Simulation summary

[DFT (PBEsol)] NiAs₂O₆ [P3̄1m]: G_VRH = 90.62 GPa, aggregate Young's modulus Y (VRH) = 231.2 GPa, C11 = 380.0 GPa, C12 = 159.6 GPa, C13 = 80.85 GPa, C33 = 224.7 GPa
[PET-OMat-S (machine-learned potential)] MoAl₃ [I4/mmm] (remark: without LO-TO splitting): top zone-centre optical mode = 366 cm^-1
[DFT-LDA] matlockite PbFCl: atomic volume = 19.2 Å³ per atom [measured: volume 20.32 Å³/atom (diffraction)]
[rev-vdW-DF2] VWO₄ [I4̄m2]: ΔEf = -2.28 eV atom⁻¹
[DFT-LDA] hafnium trichloride [P6₃/mcm], pressure: 0.5 GPa: computed E_gap = 0.00 eV
[PET-MAD-S 1.6 (machine-learned potential)] Rb₂YTe₂F [Cmmm]: ΔEf = -1.85 eV atom⁻¹
[DFT-LDA] PbZrO3 [Pnma] (remark: doubtful: it includes the strain energy of another functional's geometry): energy relative to the Pbam phase = 8.43 meV per atom
[DFT (PBEsol)] Li₂TaNbO₆ [R3̄]: computed E_gap = 2.85 eV
[DFT-LDA] C [Fd-3m], -1% biaxial strain in the (001) plane: atomic volume = 5.5 Å³ per atom [measured: unstrained C (Fd-3m): volume 5.67 Å³/atom (diffraction)]
[DFT (PBE)] SnSiGe₂ [P3m1], +1.2% strain applied along the [112̄0] axis: min. optical phonon freq. at Γ (imag. as negative) = 40.97 cm^-1
[DFT (PBE)] Ru₃Ir [Imm2], (100) in-plane biaxial strain of -1.6%: computed E_gap = 0.00 eV
[PET-MAD-S 1.6+D3(BJ) (machine-learned potential)] CdZnSe2 [R3m]: atomic volume = 25.2 Å³ per atom
[CHGNet 0.3.0+D3(BJ) (machine-learned potential)] strontium hafnate [P4/mbm], -0.75% strain applied along the [110] axis: atomic volume = 13.6 Å³ per atom
[DFT (PBEsol)] α-tellurium dioxide, -3.6% [110] uniaxial strain, lateral dimensions fixed: me* = 0.68 m_e
[GW (G₀W₀@LDA)] fluorite calcium fluoride, -3% biaxial strain in (001), no Poisson relaxation: computed minimum direct band gap = 11.62 eV [measured: unstrained CaF2 (Fm-3m): smallest direct gap 12.1 eV (far-UV reflectance)]
[DFT (PBE)] MgZnTe₂ [P4̄m2]: atomic volume = 32.3 Å³ per atom
[BLYP] cubic BaFeO3 [Pm-3m], spins ferromagnetic: ΔEf = -2.15 eV atom⁻¹
[DFT (PBE)] GeSi3C6 [Cm]: shortest bond length from Ge to its first coordination sphere = 2.207 angstrom, largest Ge–ligand distance in the first coordination shell = 2.426 angstrom
[DFT-LDA] LaCu2 [P6/mmm]: density of electronic states g(E) within roughly 0.2 eV on either side of the Fermi level = 0.589 states/eV per atom, mean Fermi speed = 5.553 10⁵ m/s
[DFT (PBEsol)] cubic lithium bismuthide: unit-cell parameter a = 6.645 angstrom, theoretical density = 5.202 g/cm³, mean NN distance = 2.877 angstrom [measured: a = 6.722 Å (Fe3Si type), density 4.98 g/cm³ (cubic)]
[DFT (PBEsol)] Nb₅MoN₆ [P6̄m2], (0001) in-plane biaxial strain of +1.6%: atomic volume = 10.8 Å³ per atom
[DFT (PBE)] TaAs [Fm-3m]: density of electronic states g(E) within roughly 0.2 eV on either side of the Fermi level = 0.828 states/eV per atom, mean Fermi speed = 5.886 10⁵ m/s, G_VRH = 42.82 GPa, aggregate Young's modulus Y (VRH) = 117.7 GPa, energy relative to the I41md phase = 570.6 meV per atom, ν_VRH = 0.374
[DFT (PBEsol)] Ga₅AlN₆ [P31m], (0001) in-plane biaxial strain of +1.5%: elastic strain energy = 6.447 meV per atom, mean biaxial stress (tension positive) = 6.141 GPa
[DFT-LDA] In₃P₂As [P3m1], (0001) in-plane biaxial strain of -1%: atomic volume = 25.2 Å³ per atom